Computed values

Task: estimate the r2SCAN result for the (110) surface of zinc-blende GaN (F-43m) (6.4 Å film).
Answer: calculated band gap 2.10 eV
Experiment gives bulk GaN (zincblende, F-43m) a band gap of 3.3 eV (0 K).

Task: estimate the r2SCAN result for an AlScN2(1 1 0) slab (P4/mmm) (slab thickness = 4.3 Å).
Answer: calculated band gap 1.45 eV

Q: What does GLLB-SC give for Ge2Bi2Te5 (Cm)?
A: The calculated band gap is 0.65 eV.

Task: estimate the HSE06@PBE result for a ZnCdS2(11-20) slab (P3m1) (slab thickness = 8.0 Å).
Answer: calculated band gap 3.07 eV

Q: What does r²SCAN+rVV10 give for an isolated sheet of SnPbO2 (P4mm) (number of layers: 4)?
A: The calculated band gap is 0.00 eV.

Q: What does r2SCAN give for LuY3O3S3 (Pm)?
A: The calculated band gap is 2.45 eV.

Q: What does rVV10 give for ZrMo2WTe8 (Pm)?
A: The calculated band gap is 0.00 eV.

Q: What does PBEsol give for Co3Ti3SiGe2 (P-6)?
A: The calculated band gap is 0.00 eV.

Q: What does revPBE give for a film, in (110) orientation, of PbYPS (thickness t ≈ 12 Å (ordered-cell indices), Bi substitution at the outermost Y sites)?
A: The calculated band gap is 0.00 eV.

Q: What does PBE give for Cd2Pb3Te5 (C2/m) (remark: doubtful: so small a gap may close between the k-points)?
A: The calculated band gap is 0.05 eV.

Q: What does r2SCAN give for cubic perovskite NbSrO3 (Pm-3m)?
A: The calculated band gap is 0.00 eV.

Task: estimate the HSEsol result for an YCuOS(11-20) slab (R3m) (slab thickness = 5.7 Å).
Answer: calculated band gap 2.49 eV

Q: What does HSE06@PBE give for chalcopyrite-type ZnGeP2?
A: The calculated band gap is 1.88 eV.
In the lab, ZnGeP2 (I-42d) shows a band gap of 2.0 eV (single crystal, absorption edge and electroreflectance).

Task: estimate the PBE result for the (001) surface of scheelite-type CaMoO4 (I41/a) (5.7 Å film).
Answer: calculated band gap 3.55 eV
When bulk CaMoO4 (I41/a) is measured, the band gap is 3.87 eV (powder, optical band gap).

Q: What does revPBE give for Pb4S3Se (R-3m)?
A: The calculated band gap is 0.58 eV.

Task: estimate the PBEsol result for an InBP2(11-20) slab (P3m1) (slab thickness = 7.2 Å).
Answer: calculated band gap 0.53 eV